Simulation summary

Task: estimate the LDA result for a neutral H interstitial in Sn2S2SeTe in P3m1 (36-atom cell).
Answer: density of states within about 0.4 eV of the Fermi level 0.290 states/eV per atom

Q: What does MACE-MPA-0 (machine-learned potential) give for BaCaHfZrO6 in I-4?
A: The formation energy is -3.42 eV per atom.

Q: What does PBE give for a thin (110)-oriented layer of hafnium vanadium oxide (HfVO4) (film thickness ca. 7 Å, Miller indices {100} referred to the underlying tetragonal lattice)?
A: The lattice constant a is 6.131 Å, the lattice constant b is 9.451 Å, the mean distance to the nearest neighbour is 1.884 Å and the height between the outermost atoms is 6.677 Å.

Q: What does r²SCAN give for HfPdSi in Pnma?
A: The volume is 16.0 Å³ per atom.
In the lab, HfPdSi (Pnma) shows a volume of 16.05 Å³/atom (diffraction).